Calculated properties

r2SCAN+rVV10 run on Cu2InAlSe2S2 (space group P1) finished: heat of formation = -0.7 eV atom⁻¹
r2SCAN+U run on CaVSi2O6 (space group C2/c) finished: B_0 = 117 GPa
DFT-HSE06 run on Bi3SmS6 (space group P2_1/m) (remark: 4f levels left out) finished: calculated direct band gap = 2.01 eV
r2SCAN+rVV10 run on wurtz-stannite CdAg2GeS4 finished: B_0 = 62 GPa
r2SCAN+rVV10 run on ZrTe4 (space group P4/mcc), (110) surface finished: surface energy σ = 0.3 J m-2
DFT-r2SCAN run on HgAu3Cs6 (space group P2_1/m) finished: magnetic moment = 0.0 Bohr magnetons per atom
DFT-PBEsol run on Ga2MoTi3 (space group P-3m1), (11-20) facet finished: work function Φ = 4.5 eV
r2SCAN+rVV10 run on Ruddlesden-Popper Sr2TiO4 (space group I4/mmm) finished: maximum M_2 (longitudinal acoustic mode) = 0.80 10⁻¹⁵ s³/kg, highest value of the Brillouin figure n⁷p²/(ρv) = 51.5 10⁻⁹ m² s/kg, pressure coefficient of the mean refractive index = 0.72 10⁻³ per GPa, maximum stress-optic constant C = 3.97 per TPa
DFT-r2SCAN run on Fe2C (space group Pnnm), (101) surface finished: surface energy σ = 1.7 J m-2
DFT-HSE06 run on BeCu2GeTe4 (space group I-4), temperature: 300 finished: lattice thermal cond. κ_latt ∥ c (T = 300 K, HSE06, Boltzmann eq.) = 9.82 W/mK
DFT-HSE06 run on SnMnF6 (space group R-3) finished: calculated direct band gap = 3.97 eV
DFT-r2SCAN run on GaCr2 (space group I4/mmm) finished: heat of formation = -0.1 eV atom⁻¹
ensemble Monte Carlo (on r2SCAN's valleys corrected by HSE06) run on chalcopyrite silver gallium telluride finished: electron v_avg from x = 0 to 50 nm under an applied field of 20 kV/cm = 2.05 10⁷ cm/s, electron drift velocity under an applied field of 20 kV/cm = 0.699 10⁷ cm/s
r2SCAN, at 300 K with vibrations run on CdSc2N (space group Cmcm) finished: vibrationally corrected r²SCAN volume at 300 K = 16.72 A^3/atom
r2SCANh run on chalcopyrite SnMgAs2 (space group I-42d) finished: magnetic moment = 0.0 Bohr magnetons per atom
HSEsol run on tetraindium tritelluride (In4Te3) (space group Pnnm) finished: heat of formation = -0.4 eV atom⁻¹; vs experimental value: formation enthalpy -0.3487 eV/atom (powder, 298.15 K, bomb calorimetry of the reaction with Te to InTe)
DFT-r2SCAN run on NaCl-type thorium mononitride finished: lowest of the three principal plasma energies = 6.67 eV, ω_p,mid/ω_p,max (principal values) = 1, fraction of incident solar radiation absorbed by a flat surface = 35 %, visible light transmittance of a film 10 nm thick = 68 %, −ε′/ε″ (532 nm) = 1.08, R(532 nm) = 55 %
DFT-r2SCAN run on IrNiSi (space group Pnma), (210) facet, ISPIN = 1 finished: surface energy σ = 1.9 J m-2
DFT-HSE06 run on Ga2ZnGeN4 (space group Pmn2_1) finished: calculated direct band gap = 3.24 eV, calculated band gap with SOC = 3.24 eV, ρ_calc = 6.09 g/cm³, decomposition energy (negative if stable) = -1 meV/atom; vs experimental value: Ga2ZnGeN4 (alloy, P63mc): band gap 3.02 eV
DFT-r2SCAN run on ZnLiRbO2 (space group I-4m2) finished: r2SCAN high-frequency relative permittivity = 3.27
DFT-r2SCAN run on CaNiGe2 (space group Cmcm), (131) surface, no spin finished: work function Φ = 4.0 eV
DFT-r2SCAN run on Cu3Au-type Ni3Mn, (221) facet finished: surface energy σ = 2.4 J m-2
DFT-r2SCAN run on Ni2ScGe (space group Fm-3m), (111) facet, ISPIN = 1 finished: surface energy σ = 1.5 J m-2
DFT-r2SCAN run on Ti12Zr6O (space group R-3m), (11-20) facet finished: work function Φ = 3.2 eV
anisotropic Eliashberg theory in r2SCAN run on Al4SmCa (space group F-43m) finished: anisotropic Migdal–Eliashberg critical temperature T_c calculated with r²SCAN = 0.5 K
DFT-HSE06 run on Y3Sb5O12 (space group I-43m) finished: volume per atom = 16 A^3/atom
Meep, on r2SCAN+U with the gap of HSE06 run on pyrochlore Lu2V2O7 (space group Fd-3m) finished: extinction ratio of the wire-grid polarizer at 248 nm = 17.7 dB, optical transmittance of the wire grid at a wavelength of 248 nm = 56 %
DFT-r2SCAN run on CaNb3O6 (space group Immm), (100) surface finished: surface energy σ = 0.8 J m-2
DFT-r2SCAN run on TeSe2 (space group C2) finished: calculated Kane energy at the minimum direct band gap = 2.65 eV
DFT-r2SCAN run on scrutinyite-type tin dioxide finished: magnetic moment = 0.0 Bohr magnetons per atom
r2SCAN+D4 run on Hf3Te2 (space group I4/mmm), (001) surface finished: work function Φ = 4.0 eV
DFT-r2SCAN run on GaSmSb2 (space group C222_1), (041) facet finished: surface energy σ = 0.7 J m-2